Simulation summary

Within PBE0@PBE, SiGe (space group C2/m) (-1.5% biaxial strain in the (100) plane) is found to have a theoretical direct gap Eg,dir of 1.984 eV.

Within DFT-PBEsol, Pt₂GeSi (space group Pmc2₁) is found to have a maximum first-shell Si–neighbour separation r_max of 2.947 Å.

K₃ZnH₅ (space group I4/mcm) (+0.75% biaxial strain in the (100) plane) was studied in PET-OMat-S (machine-learned potential), where its energy difference ΔE with respect to the unstrained lattice equals 0.209 meV per atom and its mean in-plane normal stress in the tension-positive convention equals 0.249 GPa.

Si3C2 (space group Cm) (-0.8% uniaxial strain along [010]) was studied in MEAM (force field), where its atomic volume equals 11.8 A^3/atom.

Within DFT-PBEsol, In₅Te₃S₂ (space group I4/mmm) is found to have an a of 4.230 Å, a c lattice constant of 29.69 Å, a ρ_calc of 6.383 g/cm3, an average nearest-neighbor distance ⟨dNN⟩ of 2.844 Å and a distance from indium to the closest atom in its first coordination shell of 2.652 Å.

CuGaS₂ (space group P3m1) (-3% biaxial strain in the (0001) plane) was studied in PBE+D3, where its energy difference ΔE with respect to the unstrained lattice equals 16.41 meV per atom and its mean in-plane normal stress in the tension-positive convention equals -4.679 GPa.

Within DFT (LDA), FeTaO4 (space group C2/m) is found to have a net spin moment of 0.82 Bohr magnetons per atom.

Within PW91, MnMoN₂ (space group P6̄m2) (remark: not the ground state; doubtful: it includes the strain energy of another functional's geometry) is found to have an E_f of -0.55 eV atom⁻¹.

Within DFT-HSE06, Ba₂PbHfO₆ (space group P4/mmm) is found to have a theoretical bandgap energy of 2.87 eV.

Fe₂PtPd (space group Pmmm) was studied in WC, where its net spin moment equals 1.66 Bohr magnetons per atom.

TlInSeTe (space group Ima2) (-2% biaxial strain in the (010) plane) was studied in DFT-PBEsol, where its energy difference ΔE with respect to the unstrained lattice equals 4.851 meV per atom and its mean in-plane normal stress in the tension-positive convention equals -1.248 GPa.

δ-TaN (space group Fm-3m) was studied in DFT (LDA) (remark: doubtful), where its average DOS within approximately ±0.2 eV of the Fermi level equals 0.371 states/eV per atom.

Within PET-MAD-S 1.6 (machine-learned potential), LaCuOSe (space group P4/nmm) (-1% biaxial strain in the (110) plane) is found to have an atomic volume of 17.9 A^3/atom. Experiment gives unstrained LaCuOSe (P4/nmm) a volume of 18.19 Å³/atom (diffraction).

L10 PdZn (space group P4/mmm) (+0.8% uniaxial strain along [001]) was studied in DFT-PBEsol, where its a equals 2.842 Å, its c lattice constant equals 3.399 Å, its ρ_calc equals 10.39 g/cm3, its average nearest-neighbor distance ⟨dNN⟩ equals 2.632 Å, its distance from palladium to the closest atom in its first coordination shell equals 2.632 Å and its maximum first-shell Pd–neighbour separation r_max equals 2.842 Å. When unstrained PdZn (P4/mmm) is measured, a = 2.899, c = 3.346 Å (diffraction).

Y₂ScAlO₆ (space group P4/mmm) (at 10 GPa) was studied in DFT-PBEsol, where its atomic volume equals 10.7 A^3/atom.

Within SevenNet-l3i5 (machine-learned potential), Ag₂TaNbO₆ (space group R3̄) (remark: without LO-TO splitting) is found to have a highest phonon wavenumber at q = 0 (without LO–TO splitting) of 867 cm^-1.

Within MACE-MPA-0 (machine-learned potential), Ni5CuSe6 (space group R-3) is found to have a lowest zone-centre optic mode frequency (negative when imaginary) of 59.10 cm^-1.

A nanosheet of YZrCl₂ was studied in DFT-r2SCAN, where its average DOS within approximately ±0.2 eV of the Fermi level equals 0.770 states/eV per atom.

Ta₄MoC₅ (space group R3̄m) (-1.5% biaxial strain in the (10-10) plane) was studied in CHGNet 0.3.0 (machine-learned potential), where its energy difference ΔE with respect to the unstrained lattice equals 3.761 meV per atom and its mean in-plane normal stress in the tension-positive convention equals -3.694 GPa.

Sr₂FeH₆ (space group Fm3̄m) was studied in DFT-r2SCAN, where its atomic volume equals 11.3 A^3/atom.

Within DFT-PBEsol, a nanosheet of CdSe is found to have an average nearest-neighbor distance ⟨dNN⟩ of 2.729 Å, a geometric thickness (center to center of the outermost atoms) of 3.237 Å, an a of 3.863 Å and an average Cd-site bond length (3 nearest neighbors) of 2.762 Å.

Sn₃GeO₈ (space group Immm) was studied in DFT-PBEsol, where its theoretical bandgap energy equals 0.57 eV.

Within rVV10, Sr₂Bi₂Te₅ (space group P3̄m1) is found to have an E_f of -0.61 eV atom⁻¹.

CaYVO₄ (space group Cmcm) was studied in PBE+U, where its a equals 5.412 Å, its unit cell dimension b equals 12.03 Å and its c lattice constant equals 5.451 Å.

Within optB88-vdW, BaCrSb₂ (space group I4/mmm) is found to have a theoretical bandgap energy of 0.00 eV.

Within MACE-MPA-0 (machine-learned potential), Fe₃NiB₄ (space group Imm2) is found to have a Voigt–Reuss–Hill shear modulus of 140.6 GPa, a Young's modulus E in the Hill approximation of 353.2 GPa, a νH of 0.256, an isotropic aggregate VP of 7.731 km s⁻¹, a polycrystalline transverse sound velocity of 4.426 km s⁻¹ and a Debye temperature from elastic constants of 738.4 K.

SiGe₇ (space group P4̄3m) (+0.8% biaxial strain in the (111) plane) was studied in DFT (LDA), where its energy difference ΔE with respect to the unstrained lattice equals 1.590 meV per atom and its mean in-plane normal stress in the tension-positive convention equals 1.458 GPa.

Within r²SCAN+rVV10, cubic BN (remark: doubtful: it includes the strain energy of another functional's geometry) is found to have an E_f of -1.43 eV atom⁻¹. In the lab, it shows a formation enthalpy of -266.1 kJ/mol (cubic (c-BN), 298 K).

InNO₄ (space group P3₁21) was studied in MACE-MPA-0 (machine-learned potential) (remark: without LO-TO splitting), where its highest phonon wavenumber at q = 0 (without LO–TO splitting) equals 954 cm^-1.

Within SevenNet-l3i5 (machine-learned potential), TiTa₂W₂Cr (space group C2/m) (+3.6% uniaxial strain along [100]) is found to have an atomic volume of 16.5 A^3/atom.

Within PBE0@PBE, LiBiO2 (space group R-3m) is found to have a theoretical direct gap Eg,dir of 3.129 eV.

Li₄NaF₅ (space group I4/mmm) was studied in DFT-HSE06, where its theoretical direct gap Eg,dir equals 10.24 eV.